Computed values

* Ni<sub>5</sub>In (#65): HSE06 (remark: doubtful: it relaxed to a cell whose proportions differ from the given one's by over 8%) D(E) averaged from about 0.2 eV below to about 0.2 eV above E<sub>F</sub> 0.274 states/eV per atom, spin polarization near E<sub>F</sub> -10.68 %, largest local magnetic moment (spin contribution) 0.929 μB
* SiC (#44), at 16 gigapascals: PBEsol cell volume per atom 10.5 A^3/atom; vs lab value: SiC (24-layer polytype, R3m) at ambient pressure: volume = 10.37 Å³/atom (diffraction)